CeAgAs2 (P4/nmm): calculated and measured properties

Volume: calculated: r²SCAN+rVV10 21.33 Å³/atom; DFT (PBEsol) 20.28 Å³/atom; MACE-MPA-0 (machine-learned potential) 21.59 Å³/atom; DFT (r2SCAN) 21.4 Å³/atom | experiment: 21.88 Å³/atom (diffraction)
Lattice constant c: calculated: DFT (PBEsol) 9.972 Å | experiment: 10.526 Å (diffraction)
Lattice constant a: calculated: DFT (PBEsol) 4.034 Å | experiment: 4.078 Å (diffraction)